Calculated properties

We ran hybrid DFT (HSE06) on an indium substitutional on cadmium (next to 2 S, 1 Se and 1 Te) in Cd<sub>6</sub>S<sub>4</sub>SeTe (P1, #1) (1 in 12) and found that its calculated widest gap near the Fermi level is 0.880 eV and its calculated gap between filled and empty levels is 0.000 eV.
We ran DFT (PBEsol) on NaZn<sub>7</sub>O<sub>8</sub> (P-4m2, #115) (far pair) and found that its calculated widest gap near the Fermi level is 1.097 eV and its calculated gap between filled and empty levels is 0.000 eV.
We ran DFT (LDA) on InGa5AlAs7 (Cm) and found that its calculated widest gap near the Fermi level is 0.234 eV and its calculated gap between filled and empty levels is 0.234 eV.
We ran PBE0 on Se substituting for Si in Bi4Si3O12 (I-43d) (1 in 6) and found that its calculated widest gap near the Fermi level is 4.701 eV and its calculated gap between filled and empty levels is 4.701 eV. In experiments on undoped Bi4Si3O12 (I-43d), the optical gap is 4.35 eV (single crystal, transmission cut-off wavelength).
When a sulfur substitutional on oxygen (site 1 of 3) in KGaCr<sub>2</sub>O<sub>8</sub> (C2/m, #12) (1 in 24) is calculated with rMS-RPBEl, the calculated widest gap near the Fermi level is 1.675 eV and the calculated gap between filled and empty levels is 1.675 eV.
When a bromine substitutional on oxygen in cubic MgO<sub>2</sub> (1 in 32) is calculated with DSH, the calculated widest gap near the Fermi level is 5.993 eV, the calculated gap between filled and empty levels is 5.993 eV, the net spin moment of the cell is 1 μB and the largest spin moment on one atom is 0.677 μB. In the lab, MgO2 (Pa-3) shows an optical gap of 4.41 eV (nanostructure, UV-Vis absorption).
We ran DFT (r2SCAN) on ScAgZrS<sub>4</sub> (Imma, #74) and found that its calculated widest gap near the Fermi level is 0.836 eV and its calculated gap between filled and empty levels is 0.836 eV.
We ran PBEsol0 on Cd<sub>2</sub>ZnS<sub>2</sub>Se (Cm, #8) and found that its calculated widest gap near the Fermi level is 2.409 eV and its calculated gap between filled and empty levels is 2.409 eV.
We ran vdW-DF-cx on Cd substituting for Zn (next to 2 Br and 2 Cl) in Zn2Cl3Br (Pmm2) (1 in 8) and found that its calculated widest gap near the Fermi level is 2.896 eV and its calculated gap between filled and empty levels is 2.896 eV.
When an iodine substitutional on selenium (3-fold site) in a sheet of ordered BiSbSe<sub>1.5</sub>Te<sub>1.5</sub> (1 in 6) is calculated with LAK, the calculated widest gap near the Fermi level is 0.641 eV and the calculated gap between filled and empty levels is 0.000 eV.
We ran PBEsol+D3(BJ) on a neutral missing sulfur atom (5-fold site) in LiSbS<sub>2</sub> (R-3, #148) (48-atom cell) (remark: doubtful) and found that its calculated widest gap near the Fermi level is 0.225 eV.
We ran HISS on a neutral missing lanthanum atom (6-fold site) in La<sub>4</sub>N<sub>2</sub>O<sub>3</sub> (C2/m, #12) (45-atom cell) (remark: doubtful) and found that its calculated widest gap near the Fermi level is 1.873 eV.
When a neutral missing hydrogen atom (site 2 of 2) in K<sub>4</sub>H<sub>2</sub>ClBr (P2/m, #10) (32-atom cell) is calculated with DFT (LDA), the calculated widest gap near the Fermi level is 2.343 eV and the calculated gap between filled and empty levels is 0.488 eV.
When CuZn<sub>2</sub>GaTe<sub>4</sub> (I-42m, #121) is calculated with r2SCAN+D4, the calculated widest gap near the Fermi level is 1.198 eV and the calculated gap between filled and empty levels is 1.198 eV.
We ran vdW-DF3-opt1 on a phosphorus substitutional on aluminum in rhombohedral BiAlO<sub>3</sub> (7.14% P) and found that its calculated widest gap near the Fermi level is 2.659 eV and its calculated gap between filled and empty levels is 0.000 eV.
We ran EV93 on a neutral tellurium-on-sulfur antisite in Zn<sub>3</sub>S<sub>2</sub>Te (Imm2, #44) (30-atom cell) and found that its calculated widest gap near the Fermi level is 1.895 eV and its calculated gap between filled and empty levels is 1.895 eV.
We ran hybrid DFT (HSE06) on a titanium substitutional on yttrium in YAlO<sub>3</sub> (R-3c, #167) (1 in 8) (remark: doubtful) and found that its calculated widest gap near the Fermi level is 3.050 eV.
We ran r2SCANh on a neutral missing boron atom (site 1 of 2) in ordered In<sub>0.5</sub>Al<sub>1.5</sub>BP<sub>3</sub> (P3m1, #156) (36-atom cell) (remark: doubtful: the moment doesn't fit the electron count, so bands are partly filled on this k-mesh) and found that its calculated widest gap near the Fermi level is 0.335 eV, its calculated gap between filled and empty levels is 0.000 eV, its net spin moment of the cell is 2 μB and its largest spin moment on one atom is 0.308 μB.
When neutral As on the Ga site (AsGa) in Al₄GaInAs₆ (P3m1, No. 156) (48-atom cell) is calculated with DD-RSH-CAM, the calculated widest gap near the Fermi level is 0.625 eV, the calculated gap between filled and empty levels is 0.625 eV, the net spin moment of the cell is 0.000 μB and the largest spin moment on one atom is 0.000 μB.
When Ru substituting for Cu in CuBS2 (I-42d) (1 in 10) is calculated with hybrid DFT (HSE06), the calculated widest gap near the Fermi level is 1.566 eV, the calculated gap between filled and empty levels is 1.566 eV, the net spin moment of the cell is 1 μB and the largest spin moment on one atom is 0.655 μB. Experiment gives undoped CuBS2 (I-42d) a band gap of 3.61 eV (powder, UV-Vis diffuse reflectance).
When a neutral lanthanum self-interstitial in La<sub>2</sub>H<sub>2</sub>Cl<sub>3</sub>I (P3m1, #156) (32-atom cell) is calculated with PBEsol+D3(BJ) (remark: doubtful: the moment doesn't fit the electron count, so bands are partly filled on this k-mesh), the calculated widest gap near the Fermi level is 2.968 eV and the calculated gap between filled and empty levels is 0.000 eV.
When a neutral missing arsenic atom in SrBe<sub>2</sub>PAs (I4mm, #107) (25-atom cell) is calculated with hybrid DFT (HSE06), the calculated widest gap near the Fermi level is 1.063 eV and the calculated gap between filled and empty levels is 0.000 eV.
When ordered Cd<sub>0.5</sub>Hg<sub>0.5</sub>S (Pna2<sub>1</sub>, #33) is calculated with hybrid DFT (HSE06), the calculated widest gap near the Fermi level is 1.295 eV and the calculated gap between filled and empty levels is 1.295 eV.
We ran SCAN0 on Sb substituting for Bi in LuBiO3 (R3c) (12.5% Sb) and found that its calculated widest gap near the Fermi level is 5.147 eV and its calculated gap between filled and empty levels is 5.147 eV.
When an arsenic substitutional on phosphorus in ordered AlP<sub>0.4</sub>Sb<sub>0.6</sub> (I-4m2, #119) (1 in 10) is calculated with r2SCANh, the calculated widest gap near the Fermi level is 1.456 eV and the calculated gap between filled and empty levels is 1.456 eV.
When a germanium substitutional on iron in LiLa<sub>2</sub>FeO<sub>6</sub> (R-3, #148) (1 in 4) is calculated with hybrid DFT (HSE06) (remark: not the ground state), the calculated widest gap near the Fermi level is 2.513 eV, the calculated gap between filled and empty levels is 0.000 eV, the net spin moment of the cell is 10 μB and the largest spin moment on one atom is 2.681 μB.
We ran DFT (PBEsol) on Ge substituting for N in La4N2Se3 (C2/c) (12.5% Ge) (remark: doubtful: this method may have relaxed the cell to another structure than the given one) and found that its calculated widest gap near the Fermi level is 0.797 eV and its calculated gap between filled and empty levels is 0.000 eV.
When F substituting for O (site 1 of 5) in CdZn7O8 (Pmm2) (1 in 16) is calculated with DFT (r2SCAN), the calculated widest gap near the Fermi level is 0.599 eV and the calculated gap between filled and empty levels is 0.000 eV.
We ran hybrid DFT (HSE06) on In<sub>4</sub>Al<sub>3</sub>P<sub>3</sub>As<sub>4</sub> (P1, #1) and found that its calculated widest gap near the Fermi level is 1.252 eV and its calculated gap between filled and empty levels is 1.252 eV.
When a carbon substitutional on nitrogen (next to 1 Zr) in ordered BaZr<sub>0.5</sub>Ti<sub>0.5</sub>N<sub>2</sub> (P4mm, #99) (1 in 16) is calculated with DFT (r2SCAN) (remark: doubtful), the calculated widest gap near the Fermi level is 0.296 eV.
We ran hybrid DFT (HSE06) on PNO (P3<sub>2</sub>, #145) and found that its calculated widest gap near the Fermi level is 7.131 eV and its calculated gap between filled and empty levels is 7.131 eV.
We ran DD-RSH-CAM on a neutral missing sulfur atom (site 2 of 4) in MgPb<sub>6</sub>S<sub>7</sub> (P-1, #2) (28-atom cell) and found that its calculated widest gap near the Fermi level is 0.899 eV and its calculated gap between filled and empty levels is 0.899 eV.